Calculated properties

With DFT (LDA), we obtain for trigonal Al5 As5 Ga1 P1 (space group P3m1) a computed lowest direct band-gap energy E_dir of 1.355 eV.
With hybrid DFT (HSE06), we obtain for monoclinic F1 H4 Li5 (space group C2/m) a computed lowest direct band-gap energy E_dir of 5.296 eV.
With r2SCAN0, we obtain for tetragonal Li2 Mg1 Si1 Te4 (space group I-42m) a computed lowest direct band-gap energy E_dir of 3.117 eV.
Calculations on WZ indium phosphide (+4.5% shear strain between [11-20] and [0001]) with DD-PBE0 yield a computed lowest direct band-gap energy E_dir of 1.143 eV. In the lab, InP (P63mc) shows a band gap of 1.42 eV (nanostructure, 300 K, photoluminescence).
With DFT (r2SCAN), we obtain for rhombohedral Bi1 In1 Te2 (space group R3m) a computed lowest direct band-gap energy E_dir of 0.563 eV.
With hybrid DFT (HSE06), we obtain for trigonal Cs1 F6 K1 Zr1 (space group P312) (-1.5% biaxial strain in the (10-10) plane) a computed lowest direct band-gap energy E_dir of 8.897 eV.
With GW (G0W0@PBE), we obtain for tetragonal Mg4 Se1 Te3 (space group I-42m) (+0.8% biaxial strain in the (001) plane) a computed lowest direct band-gap energy E_dir of 3.471 eV.
With DD-RSH-CAM, we obtain for ilmenite-type LiNbO3 (space group R-3) a computed lowest direct band-gap energy E_dir of 6.915 eV. In experiments on LiNbO3 (R3c), the smallest direct gap is 4.0 eV (single crystal, 298 K, direct transition).
Calculations on zinc-blende AlP (space group F-43m) (-1% biaxial strain in the (110) plane) with DFT-PBEsol yield a computed lowest direct band-gap energy E_dir of 3.164 eV. In the lab, unstrained AlP (zincblende, F-43m) shows a smallest direct gap of 3.62 eV (300 K, excitonic gap, photoluminescence).
With DFT (r2SCAN), we obtain for monoclinic Ag1 Na1 O2 (space group C2/m) a computed lowest direct band-gap energy E_dir of 1.332 eV.
Calculations on tetragonal Ag1 Cd1 Cu1 Si1 Te4 (space group I-4) (+1% biaxial strain in the (110) plane) with CAM-B3LYP+SOC yield a computed lowest direct band-gap energy E_dir of 3.199 eV, an energy relative to the unstrained structure of 1.619 meV atom⁻¹ and an average in-plane stress (tensile positive) of 0.847 GPa.
With hybrid DFT (HSE06), we obtain for cubic Al1 Li1 Pt1 Ti1 (space group F-43m) a computed lowest direct band-gap energy E_dir of 2.152 eV.
Calculations on Ca2LaTaO6 (space group R-3) (+1.6% biaxial strain in the (0001) plane) with PBE0 yield a computed lowest direct band-gap energy E_dir of 5.943 eV.
With hybrid DFT (HSE06), we obtain for trigonal Cs6 S1 Se1 Te2 (space group P3) (on the lattice of Fr6Te2SeS) a computed lowest direct band-gap energy E_dir of 2.729 eV.
With vdW-DF3-opt1, we obtain for delafossite YCuO2 (space group R-3m) a computed lowest direct band-gap energy E_dir of 2.740 eV.
Calculations on orthorhombic Ca1 Cs2 Mg1 Se6 Y2 (space group Amm2) with DFT (r2SCAN) yield a computed lowest direct band-gap energy E_dir of 2.962 eV.